PdS (space group P6_3/mmc), biaxially strained by -1% in the (0001) plane by r2SCAN (remark: without LO-TO splitting) -> top zone-centre optical mode 218 1/cm; vs measured: unstrained PdS (tetragonal PdS, P42/m): highest zone-centre phonon = 400.1 cm⁻¹ (ceramic, 10 K, Raman scattering)